DFT results

When a 2D form of Ga3P3H2 (space group R3m, No. 160) (2 layers) is calculated with PBE+D3(BJ) (remark: doubtful), the electron affinity is 2.20 eV.
We ran PBE on a (11-20)-oriented surface of ordered Cd0.5Zn0.5Se (space group P3m1, No. 156) (8.4 Å film) and found that its electron affinity is 4.14 eV.
When a (0 0 1)-oriented surface of orthorhombic CdSnO3 (11.1 Å film) is calculated with r²SCAN+D3(BJ), the electron affinity is 5.82 eV.
When a (10-11)-oriented surface of akimotoite (MgSiO3) (7.9 Å film) is calculated with PBE, the electron affinity is 2.39 eV.
When a (10-10)-oriented surface of Zn3Si2GeN6 (space group P31m, No. 157) (14.0 Å film) is calculated with PBE, the electron affinity is 4.52 eV.
When a 2D form of PtSe2 is calculated with PBE, the electron affinity is 4.35 eV.
When a (1 0 0)-oriented surface of NaNO2 (space group Imm2, No. 44) (8.9 Å film) is calculated with PBEsol, the electron affinity is 3.25 eV.
We ran r2SCAN on a neutral Mo-on-S antisite (next to 2 Mo and 1 W) in a sheet of W2MoS6 (27-atom cell) (remark: doubtful) and found that its electron affinity is 4.99 eV.
When a (1 0 0)-oriented surface of ordered AlSe0.5S0.5 (space group Pmn21, No. 31) (9.4 Å film) is calculated with LDA, the electron affinity is 4.37 eV.
We ran SCAN on a (1 0 0)-oriented surface of ordered Sn0.5Ge0.5 (space group Pmm2, No. 25) (11.0 Å film, hydrogen-capped) and found that its electron affinity is 4.26 eV.
We ran PBE on a (10-10)-oriented surface of wurtzite GaN (11.0 Å film) and found that its electron affinity is 3.98 eV. Experimentally, it has an electron affinity of 4.06 eV ((10-10) face, scanning tunnelling spectroscopy in vacuum).
When the (11-20) surface of ferroelectric LiNbO3 (space group R3c) (5.1 Å film) is calculated with PBEsol, the electron affinity is 2.80 eV. As measured, LiNbO3 (R3c) has an electron affinity of 1.5 eV.
We ran r2SCAN on a 2D form of BiSb3Te6 and found that its electron affinity is 3.84 eV.
We ran PBE on a thin (11-20)-oriented layer of Cs2O (about 8 Å thick, with K for the outermost Cs) and found that its electron affinity is 1.42 eV.
We ran PBE on a (1 0 0)-oriented surface of BCT-ZnO (5.6 Å film) and found that its electron affinity is 4.06 eV. In experiments on ZnO (P63mc), the electron affinity is 4.3 eV (n-type).
When a 2D form of Sb2Te3 (space group R-3m, No. 166) (3 layers) is calculated with r2SCAN, the electron affinity is 4.25 eV.